Simulation summary

formula, symmetry, case, functional, remark, result, experiment
TlNa₄Cl₄Br, "R-3m, No. 166", -, PET-OMAD-S (machine-learned potential), -, stiffness matrix element C44 16.78 GPa; ν_VRH 0.264; isotropic aggregate VP 3.368 km s⁻¹; shear sound speed (polycrystalline) 1.906 km s⁻¹; elastic Debye temperature θD 216.9 K, -
Hg₂STe(11-20) surface, "R3m, No. 160", 6.6 Å film, DFT (PBEsol), -, EA 4.47 eV, -
Al₂Ga₅In₃As₁₀, "Pm, No. 6", -, DFT (PBE), -, formation energy from the elements -0.32 eV/atom, -
ZrHf₄C₂N₃(0 1 0) surface, "Imm2, No. 44", 4.6 Å film, DFT (PBE), doubtful, D(E) averaged from about 0.2 eV below to about 0.2 eV above EF 0.393 states/eV per atom, -
SnHfSi₂O₈, "Immm, No. 71", -, r2SCAN meta-GGA, doubtful: it includes the strain energy of another functional's geometry, SnSiO₄–HfSiO₄ mixing energy (Cmmm endmembers as reference) 6.653 meV atom⁻¹, -
CaCo2As2, I4/mmm, -, DFT (PBEsol), -, length of lattice vector a 3.953 angstrom; unit-cell parameter c 10.09 angstrom; volumetric mass density 6.483 g cm⁻³; average nearest-neighbor distance ⟨dNN⟩ 2.460 angstrom; minimum nearest-neighbour distance 2.299 angstrom, "c = 10.273 Å (ThCr2Si2-type collapsed tetragonal, x-ray diffraction)"
Ni₂HfSi₂, "I4/mmm, No. 139", "gallium at the silicon position, 1 in 10", DFT (PBE), doubtful: it includes the strain energy of another functional's geometry, energy of substitution 0.98 eV, -
ilmenite NiTiO3, R-3, "(0001) surface, 4.5 Å film", DFT (PBEsol), doubtful, WF 2.21 eV, -
W4Mo, R-3m, "(0001) surface, 9.1 Å film", PET-OMat-S (machine-learned potential), -, surface energy σ 3.59 J m-2, -
Bi2Sb4Te9, P1, "As substituting for Te (site 3 of 9), 1 in 18", DFT-LDA, -, calculated electronic gap between occupied and empty levels 0.000 eV, -
ZnSc₂O₄, "Fd-3m, No. 227", -, MACE-MPA-0 (machine-learned potential), -, volume 12.2 Å³ per atom, -
Ti₂ZrN₃, "I4/mmm, No. 139", "tin at the titanium position, 1 in 10", DFT-LDA, doubtful: it includes the strain energy of another functional's geometry, energy of substitution 6.67 eV, -
HfTaSe4, P2/m, -, PBE+D3(BJ), -, D(E) averaged from about 0.2 eV below to about 0.2 eV above EF 0.354 states/eV per atom, -
Cu₃Co(1 1 0) surface, "Fm-3m, No. 225", 6.1 Å film, DFT (PBE), -, surface energy σ 1.51 J m-2, -
nickel monosilicide, -, "(001) thin film, about 8 Å thick", DFT (PBE), -, WF 4.51 eV, -
ZrHfN₂, "P4/mmm, No. 123", -, DFT (PBE), -, volumetric mass density 10.37 g cm⁻³; average nearest-neighbor distance ⟨dNN⟩ 2.284 angstrom; average distance from Zr to its 6 nearest neighbors 2.284 angstrom; average distance from Hf to its 6 nearest neighbors 2.284 angstrom, -
MgMnGe, P4/nmm, "(100) surface, 9.7 Å film", DFT (PBE), -, D(E) averaged from about 0.2 eV below to about 0.2 eV above EF 0.763 states/eV per atom; DOS spin polarization near EF -14.99 %; max. atomic spin moment ms 2.906 μ_B, -
rocksalt nickelous oxide(1 1 0) surface, -, 8.6 Å film, DFT-LDA, doubtful, surface energy σ 1.23 J m-2, -
W₂TiSSe₅, -, freestanding sheet, DFT (PBE), -, formation energy from the elements -0.72 eV/atom, -
wurtzite magnesium telluride(11-20) surface, -, 20.5 Å film, DFT (PBEsol), -, ionization energy 5.89 eV, -
Zn₂CdMgO₄(11-20) surface, "P3m1, No. 156", 8.4 Å film, PBEsol+D3(BJ), -, ionization energy 5.76 eV, -
fergusonite lanthanum orthoniobate(0 1 0) surface, -, 5.7 Å film, DFT (PBEsol), -, surface energy σ 0.98 J m-2, -
FeCoB, Ima2, "(010) surface, 7.5 Å film", DFT (PBE), -, D(E) averaged from about 0.2 eV below to about 0.2 eV above EF 0.818 states/eV per atom; DOS spin polarization near EF -44.64 %; max. atomic spin moment ms 2.784 μ_B, -
rocksalt scandium monosulphide(1 1 0) surface, -, 3.6 Å film, r2SCAN meta-GGA, -, WF 3.00 eV, -